PBE predicts that CdZnAl$_{3}$GaO$_{8}$ (P$\bar{1}$) has an effective mass of electrons of 0.28 m_0.
PBE+D3(BJ) predicts that a thin (001)-oriented layer of stannic oxide (SnO$_{2}$) (around 8 angstroms thick, outermost tin swapped out for germanium) has an electron affinity of 6.9 eV.
PBEsol gives Rb$_{2}$NaAgTi$_{2}$O$_{6}$ (C2) a Voigt–Reuss–Hill shear modulus of 14.87 GPa, an E$_{VRH}$ of 41.64 GPa, a maximum phonon frequency at Γ (simulation cell) of 794.6 1/cm, a Poisson's ratio (Voigt–Reuss–Hill average) of 0.400, a longitudinal sound speed in the polycrystalline material of 4.425 km/s and an aggregate shear-wave velocity V$_{S}$ of 1.807 km/s.
PBEsol gives the Fe$_{2}$CoNi(001) surface (Cmcm) (6.1-Å-thick slab) a mean NN distance of 2.380 Å, an extent of the slab's atomic coordinates along the surface normal of 4.132 Å and a shortest interatomic distance d$_{min}$ of 2.314 Å.
PBE predicts that Mg$_\text{Ca}$ in Ca$_{3}$NbO$_{4}$ (Pm$\bar{3}$m) (1/12 substitution) has a DOS near E$_{F}$ (about ±0.4 eV) of 0.388 states/eV per atom.
r²SCAN predicts that the C49 hafnium disilicide(001) surface (9.1-Å-thick slab) has a DOS near E$_{F}$ (about ±0.2 eV) of 0.322 states/eV per atom.
EAM (force field) predicts that Fe$_{5}$PtNi$_{4}$ (P2/m) has a Voigt–Reuss–Hill shear modulus of 50.00 GPa and an E$_{VRH}$ of 134.9 GPa.
r²SCAN gives the β-tin(IV) nitride(0001) surface (8.6-Å-thick slab) a VBM depth below vacuum of 5.9 eV. As measured, Sn3N4 (Fd-3m) has an ionisation energy of 5.9 eV (film).
LDA predicts that the alpha-cristobalite silicon dioxide(001) surface (P4$_{1}$2$_{1}$2) (8.6-Å-thick slab) has a surface energy σ of 2.3 J/m². In experiments on SiO2 (amorphous), the mean surface energy is 0.26 J/m² (296 K, total surface energy, anhydrous, heat of solution).
PBE gives SiGe$_{5}$N$_{8}$ (I$\bar{4}$) an effective mass of electrons of 0.26 m_0.
PW91 gives the (100) surface plane of lithium orthothiophosphate (Li$_{3}$PS$_{4}$) (I$\bar{4}$2m) (13.9-Å-thick slab) (remark: doubtful: it includes the strain energy of another functional's geometry) a surface energy σ of 0.4 J/m².
r²SCAN predicts that the Rb$_{2}$SbCl$_{6}$(111) surface (Fm$\bar{3}$m) (5.8-Å-thick slab) has a theoretical energy band gap of 0.0 eV.